First-principles data

1. KPt3PbS2 in R-3m: PBEsol volumetric mass density 9.85 g/cm³, N(E_F) 0.57 per eV per atom
2. tetragonal Mo2ReB2 in P4/mbm: PBE cell volume per atom 11.3 Å³/atom
3. C15 LaOs2 in Fd-3m: PBE cell volume per atom 19.4 Å³/atom; vs experimental value: volume 19.29 Å³/atom (diffraction)
4. monoclinic NaCuF4 in P21/c: PBE volumetric mass density 3.20 g/cm³, energy relative to the most stable decomposition products -48 meV atom⁻¹, E_coh 3.43 eV atom⁻¹
5. monoclinic Rb6K3Rh2O9 in C2/m: r²SCAN cell volume per atom 20.1 Å³/atom
6. monoclinic Ca4SbI5 in C2/m: r²SCAN+rVV10 volumetric mass density 4.02 g/cm³, E_coh 3.61 eV atom⁻¹
7. monoclinic KNO2 (potassium nitrite) in P21/c: r²SCAN volumetric mass density 2.01 g/cm³, energy relative to the most stable decomposition products 16 meV atom⁻¹, E_coh 3.81 eV atom⁻¹; vs experimental value: KNO2 (phase not stated): density 1915 kg/m³ (298 K)
8. rutile niobium dioxide: r²SCAN volumetric mass density 5.87 g/cm³, energy relative to the most stable decomposition products 51 meV atom⁻¹, E_coh 6.78 eV atom⁻¹, N(E_F) 0.48 per eV per atom; vs experimental value: density 5.9 g/cm³ (rutile type); NbO2 (tetragonal, I41/a): cohesive energy 6.9272 eV per atom (0 K)